Fe3Pd2 in I4/mmm; EAM (force field); bulk modulus B 173 GPa
tetragonal LaRuSi in P4/nmm; PBE; density of states N(E) averaged over approximately E_F ± 0.2 eV 0.710 states/eV per atom
orthorhombic Lu2Co3Si5 in Ibam; PET-OMat-S (machine-learned potential); formation energy per atom -0.76 eV per atom
monoclinic ordered Cd0.5Hg0.5S in Cm, +1% uniaxial deformation along [100]; PBEsol (remark: doubtful: the gap is so narrow that the bands may be inverted); directionally averaged hole effective mass (harmonic mean) 0.103 m_e
trigonal ordered AlP0.5As0.5 in P3m1; GFN1-xTB (tight binding); elastic tensor component C44 27.00 GPa; ν (Hill average) 0.293; estimated Vickers hardness (empirical correlation) 4.978 GPa; v_L (polycrystal) 6.029 km s⁻¹; polycrystalline shear wave velocity 3.264 km s⁻¹; Debye characteristic temperature from elastic data 390.3 K
monoclinic Ga5AlP6 in Cm, +1.5% shear deformation between [001] and [010]; PBEsol (remark: doubtful: the result may have an error that comes from the set-up or the analysis); directionally averaged hole effective mass (harmonic mean) 0.240 m_e
6H-carborundum in P6_3mc, relaxed from P63mc; GFN1-xTB (tight binding); shear modulus (VRH average) 135.7 GPa; isotropic Young's modulus in the Voigt–Reuss–Hill (VRH) scheme 333.2 GPa; elastic tensor component C11 399.1 GPa; elastic tensor component C12 125.5 GPa; elastic tensor component C13 84.57 GPa [experimental value: shear modulus = 194 GPa (6H, ceramic, representative of fully dense polycrystal), Young's modulus = 470 GPa (6H, single crystal, 298 K, indentation on basal plane; platelets with minor 4H, indentation elastic recovery), C11 = 500 GPa (6H, single crystal, 298 K, mixed polytype specimen, predominantly 6H), C12 = 92 GPa (6H, 300 K, ultrasonic resonance), C13 = 52 GPa (6-layer polytype, single crystal, 300 K)]
hexagonal CaMg14Nb in P-6m2, +1.6% equibiaxial strain in (0001); PBE; density of states N(E) averaged over approximately E_F ± 0.4 eV 0.613 states/eV per atom
PbNb2O6 in R3, +0.5% biaxial strain in the (0001) plane; PBEsol; volume 13.6 A^3/atom [experimental value: unstrained PbNb2O6 (R3m): volume = 13.62 Å³/atom (diffraction)]
hexagonal MnTe (manganese monotelluride) in P6_3/mmc, under 1 GPa pressure; PBE; total magnetic moment per atom 0.00 μB/atom
trigonal Sn4C9Si3 in P3m1, +1.6% equibiaxial strain in (0001); rVV10; out-of-plane strain ε_⊥ for the (0001) orientation -0.238 %
orthorhombic FeCoNi2 in Pmm2, +1.6% equibiaxial strain in (010); PBEsol (remark: doubtful); energy relative to the unstrained structure 4.485 meV/atom